{"formula": "ferroelectric Sn2P2S6", "xc": "DFT-LDA", "enthalpy of formation [eV atom⁻¹]": -0.40}
{"formula": "ZnAl2O4 spinel", "sg": "Fd-3m", "xc": "HSE06+D3", "enthalpy of formation [eV atom⁻¹]": -2.82, "experimental value": "formation enthalpy = -3.06 eV/atom (cubic)"}
{"formula": "Li2In2SiSe6", "sg": "Cc", "xc": "DFT (PBE)", "enthalpy of formation [eV atom⁻¹]": -0.76}
{"formula": "rock-salt MnO", "sg": "Fm-3m", "xc": "B3LYP", "local spin moment on Mn [μ_B]": 4.25, "experimental value": "ordered moment = 4.79 μB (for Mn)"}
{"formula": "sursassite (Mn2Al3Si3O11(OH)3)", "xc": "revPBE+D3", "remark": "D3 may have made this false", "cell length a [Å]": 8.654, "unit-cell parameter b [Å]": 5.765, "c lattice constant [Å]": 9.673, "beta [degrees]": 109.01}
{"formula": "3R-ZrCl2", "xc": "HSEsol", "calculated E_g (direct) [eV]": 2.19}
{"formula": "cubic BAs", "xc": "DFT (PBEsol)", "elastic stiffness constant C33 [GPa]": 278, "elastic stiffness constant C44 [GPa]": 150, "elastic stiffness constant C66 [GPa]": 150, "experimental value": "C44 = 149 GPa (cubic, single crystal, 298 K)"}
{"formula": "Lu5Si3", "sg": "P63/mcm", "xc": "r2SCAN meta-GGA", "cell length a [Å]": 8.202, "c lattice constant [Å]": 6.144, "experimental value": "a = 8.241 Å (Mn5Si3 type)"}
{"formula": "diamond-cubic Ge", "sg": "Fd-3m", "xc": "r2SCAN+D4", "TO phonon frequency at Γ [cm^-1]": 300, "zone-centre longitudinal optic mode frequency [cm^-1]": 300, "experimental value": "zone-centre TO phonon = 301 cm⁻¹ (diamond), zone-centre LO phonon = 300 cm⁻¹ (298 K, Raman)"}
{"formula": "KYbSiS4", "sg": "P2_1", "xc": "r2SCAN0", "calculated E_gap [eV]": 3.79, "experimental value": "KYbSiS4 (monoclinic): band gap = 2.34 eV (single crystal)"}
{"formula": "hcp Tc", "sg": "P6_3/mmc", "xc": "r2SCAN meta-GGA", "elastic stiffness constant C33 [GPa]": 572, "elastic stiffness constant C66 [GPa]": 127}
{"formula": "L12 FePd3", "sg": "Pm-3m", "xc": "r2SCAN meta-GGA", "cell length a [Å]": 3.869, "experimental value": "a = 3.849 Å"}
{"formula": "KInSe2", "sg": "C2/c", "xc": "revPBE+D3", "remark": "it relaxed far from the starting structure", "cell length a [Å]": 11.395, "unit-cell parameter b [Å]": 11.414, "c lattice constant [Å]": 15.078, "beta [degrees]": 95.00}
{"formula": "AgBiP2Se6", "sg": "R-3", "xc": "B3LYP", "remark": "it relaxed far from the starting structure", "cell length a [Å]": 6.905, "c lattice constant [Å]": 70.322, "experimental value": "a = 6.644, c = 39.636 Å (powder X-ray diffraction)"}
{"formula": "scheelite-type SrWO4", "xc": "r2SCAN+rVV10", "static dielectric constant": 8.7, "experimental value": "static permittivity = 8.1 (scheelite, ceramic, microwave frequency)"}
{"formula": "Bi2ZnB2O7", "sg": "Pba2", "xc": "r2SCAN meta-GGA", "polycrystalline shear modulus G [GPa]": 48.9, "Poisson's ratio (polycrystalline average)": 0.295, "elastic stiffness constant C12 [GPa]": 64.9, "elastic stiffness constant C13 [GPa]": 72.3, "elastic stiffness constant C33 [GPa]": 179, "elastic stiffness constant C44 [GPa]": 58.6}
{"formula": "β-K3AlF6", "xc": "DFT (PBEsol)", "calculated E_g (direct) [eV]": 6.59}
{"formula": "Nb2SnC MAX phase", "xc": "optB88-vdW", "cell length a [Å]": 3.282, "c lattice constant [Å]": 13.792, "experimental value": "a = 3.239, c = 13.87 Å (211 MAX phase, hexagonal, powder, 300 K, synchrotron XRD)"}
{"formula": "lithium calcium osmium oxide (LiCa3OsO6)", "sg": "R-3c", "xc": "optB86b-vdW", "cell length a [Å]": 9.232, "c lattice constant [Å]": 10.737, "experimental value": "a = 9.274, c = 10.78 Å (290 K, diffraction)"}
{"formula": "Sm2Mn3Sb4S12", "sg": "C2/m", "xc": "RPBE", "volume [A^3/atom]": 23.5, "experimental value": "volume = 22.05 Å³/atom (293 K, diffraction)"}
{"formula": "antifluorite Mg2Sn", "sg": "Fm-3m", "xc": "vdW-DF3-opt2", "elastic stiffness constant C33 [GPa]": 74.3, "elastic stiffness constant C44 [GPa]": 32.6, "elastic stiffness constant C66 [GPa]": 32.6, "experimental value": "C44 = 36.6 GPa"}
{"formula": "skutterudite CeOs4P12", "xc": "DFT-LDA", "polycrystalline shear modulus G [GPa]": 128, "Young's modulus of a randomly oriented polycrystal [GPa]": 315, "Poisson's ratio (polycrystalline average)": 0.234, "elastic stiffness constant C11 [GPa]": 375, "elastic stiffness constant C12 [GPa]": 108, "elastic stiffness constant C13 [GPa]": 108}
{"formula": "GdFeO3", "sg": "Pnma", "xc": "r2SCAN meta-GGA", "elastic stiffness constant C33 [GPa]": 296, "elastic stiffness constant C44 [GPa]": 90.2, "elastic stiffness constant C66 [GPa]": 114}
{"formula": "hexagonal WC", "xc": "RPBE", "cell length a [Å]": 2.933, "c lattice constant [Å]": 2.857, "experimental value": "a = 2.906, c = 2.839 Å (α, hexagonal)"}